Simulation summary

FrGeCl3 (R3m)
functional: r2SCAN+rVV10
density: 4.24 g/cc
formation energy ΔEcp relative to the most competing phases: -44 meV atom⁻¹

AgAt (Fm-3m)
functional: r2SCAN+rVV10
formation energy: -0.12 eV/atom

Ba2HgO3 (P-6m2)
functional: r2SCAN+rVV10
static k value: 14.5

Zr3Co2Pd (P4/mmm)
functional: r²SCAN
largest atomic magnetic moment: 1.57 μB
magnetization: 0.00 T
unsigned degree of spin polarisation at EF: 0.0 %
magnetic energy difference ΔE = E_other − EFM (lowest-energy other order): -20 meV per magnetic atom

Ta2TcOs (Fm-3m)
functional: r²SCAN
r2SCAN square-wire resistivity ρ (w = 8 nm, T = 300 K): 43.7 micro-ohm cm

AgHgGaSe3 (C2221)
functional: DD-r2SCANH with spin-orbit coupling
calculated band gap: 1.67 eV

Ca3MgSi2 (Pmn21)
functional: r2SCAN+rVV10
total magnetic moment per atom: 0.00 μB/atom

ScAl3C2O2 (R-3m)
functional: r²SCAN
volume per atom: 10.8 Å3/atom

MgCuAl3Sb4 (P-43m)
functional: r2SCAN+rVV10
density: 4.45 g/cc
formation energy ΔEcp relative to the most competing phases: 132 meV atom⁻¹
atomization energy per atom: 3.29 eV/atom

SeO2 (P4_1)
functional: r2SCAN+rVV10
volume per atom: 16.1 Å3/atom
expt.: SeO2 (P42/mbc): volume 14.65 Å³/atom (173 K, diffraction)

Sc4Pd3Pt (Im-3m), wavelength: 633, thickness: 10
functional: PBEsol, for the best-conducting or the mean polarisation
remark: above a zero of ε1 at 2.41 eV that is too damped to count
lowest plasmon energy for the most conductive or the average polarisation: 10.69 eV

Ni3GaC (Pm-3m)
functional: r²SCAN
formation energy: -0.07 eV/atom

LiTiAs (Pnma)
functional: PBEsol, harmonic
PBEsol frequency of the lowest zone-center optical mode (imaginary given as negative): 112 cm⁻¹
highest zone-centre vibrational frequency in PBEsol neglecting LO–TO splitting: 491 cm⁻¹
min ωph(q) over cell-doubling q (PBEsol, < 0 if imaginary): 72 cm⁻¹
most negative phonon frequency (PBEsol, 0 if no imaginary modes): 0 cm⁻¹
upper edge of the PBEsol phonon spectrum: 491 cm⁻¹
⟨ωph⟩ from PBEsol: 275 cm⁻¹

Ca3Y5P4 (R-3m)
functional: r²SCAN
volume per atom: 29.6 Å3/atom

HfZrF8 (C2)
functional: r²SCAN
remark: without LO-TO splitting
highest optical phonon frequency at Γ: 543 cm⁻¹

layered perovskite Ca2Nb2O7 (P2_1)
functional: r²SCAN
total magnetic moment per atom: 0.00 μB/atom

Ra2SrHf3O9 (P6_3/mmc)
functional: r²SCAN
remark: without LO-TO splitting
highest optical phonon frequency at Γ: 825 cm⁻¹

LaP3O9 (C222_1)
functional: r2SCAN, of the electrons alone, at long wavelengths
index of refraction: 1.629
birefringence Δn: 0.055
expt.: LaP3O9 (amorphous): refractive index 1.6 (at 546.06 nm, melt-quenched glass)

SCl4 (Cmmm)
functional: HSE
calculated Eg^dir: 1.38 eV

Mn3GeS4 (Pm-3m)
functional: r2SCAN+rVV10
hole effective mass in the heaviest direction: 0.09 m_0
VB1–VB2 splitting at the VBM: 1.67 eV
minimum energy separation to the next conduction band for states near the CBM: 0.00 eV
minimum energy spacing between the highest and second-highest valence bands near the band edge: 1.57 eV

MgZnSi (F-43m)
functional: r²SCAN
formation energy: 0.00 eV/atom

Cu8P (Cmcm)
functional: r²SCAN
atomization energy per atom: 3.83 eV/atom
density of states at the Fermi energy: 0.276 per eV per atom

LaAg(IO3)4 (Cc)
functional: r2SCAN+D4
static k value: 11.8

Hf(CN2)2 (C2/m)
functional: HSE
calculated Eg^dir: 3.49 eV

Mg2AsI (P6_3mc)
functional: r2SCAN, averaged at 300 K
average effective mass of holes: 1.325 m_0

RbNb4O5F (P4/mmm)
functional: r²SCAN
total magnetic moment per atom: 0.00 μB/atom

K2Ti4O9 (C2/m)
functional: r²SCAN
formation energy: -3.12 eV/atom

chalcopyrite MgSiAs2 (I-42d)
functional: r2SCAN+rVV10
density: 3.62 g/cc
formation energy ΔEcp relative to the most competing phases: -21 meV atom⁻¹
atomization energy per atom: 3.60 eV/atom

Tl2TiCl6 (Fm-3m)
functional: r2SCAN+rVV10
density: 4.86 g/cc
formation energy ΔEcp relative to the most competing phases: -88 meV atom⁻¹
atomization energy per atom: 3.62 eV/atom

B2 PdCu (Pm-3m)
functional: r²SCAN
bulk modulus B0: 174 GPa

ScTiNCl2 (P3m1)
functional: r2SCAN+rVV10
spectral bandwidth of optical hyperbolicity: 0.84 eV
CIE 1976 a,b chroma: 10
CIELAB L*: 59
a* (+ red, − green): 10
b* (yellowness/blueness): 1
lowest plasma energy ħω_p over all polarisations: 0.07 eV

Li2NiN (P6/mmm)
functional: r2SCAN+rVV10
density: 3.40 g/cc
formation energy ΔEcp relative to the most competing phases: 15 meV atom⁻¹
atomization energy per atom: 3.62 eV/atom
density of states at the Fermi energy: 0.31 per eV per atom